With r²SCAN, we obtain for NiAs-type MgTe (space group P6₃/mmc) (shear strain of +3% between the [11̄00] and [112̄0] directions) a nearest-neighbor distance averaged over all atoms of 2.951 Å, a minimum distance from Mg to its nearest neighbors of 2.951 Å and a longest Mg bond length in the first coordination shell of 2.999 Å.
Calculations on W₃MoS₅Se₃ (space group P3m1) (+1.6% [112̄0] uniaxial strain) with GFN1-xTB (tight binding) (remark: doubtful: it relaxed to a cell whose proportions differ from the given one's by over 8%) yield an energy relative to the unstrained structure of 2.392 meV/atom and a uniaxial tensile stress (negative in compression) of 2.623 GPa.
Calculations on Mg₂NF (space group R3̄m) with PET-OMAD-S (machine-learned potential) yield an average volume per atom of 11.0 Å^3/atom. Experiment gives Mg2NF (I41/amd) a volume of 11.00 Å³/atom (diffraction).
Calculations on Sn₂AsTe (space group R3̄m) with r²SCAN yield a computed band gap of 0.00 eV.
With PBEsol, we obtain for Ba2InO4 (space group I4/mmm) (remark: doubtful) an electron-phonon resistivity at 300 K of 109.4 micro-ohm cm.
Calculations on CdMg₃S₃Se (space group R3m) with r²SCAN+rVV10 yield an average volume per atom of 24.0 Å^3/atom.
Calculations on BaMg₂O₃ (space group Immm) with PBEsol yield a computed band gap of 3.12 eV.
Calculations on ZB GaAs (shear strain of +1.5% between the [110] and [001] directions) with HSE06 yield a computed minimum vertical band gap of 1.326 eV, an energy relative to the unstrained structure of 0.981 meV/atom and a shear stress of 0.912 GPa. As measured, unstrained GaAs (F-43m) has a band gap of 1.42 eV (298 K, direct).
Calculations on NaGdSe2 (space group R-3m) with HSE06 (remark: without LO-TO splitting) yield a top zone-centre optical mode of 187 cm-1.
With PBEsol, we obtain for Sn3As2Se5S (space group P1) an average volume per atom of 26.8 Å^3/atom.
Calculations on Rb₄Au₄SeS₃ (space group Imm2) with PET-OMAD-S (machine-learned potential) yield an average volume per atom of 30.0 Å^3/atom.
Calculations on InCu3O2 (space group P2) with MACE-MPA-0+D3(BJ) (machine-learned potential) (remark: doubtful: it relaxed to a cell whose proportions differ from the given one's by over 8%; without LO-TO splitting) yield a top zone-centre optical mode of 642 cm-1.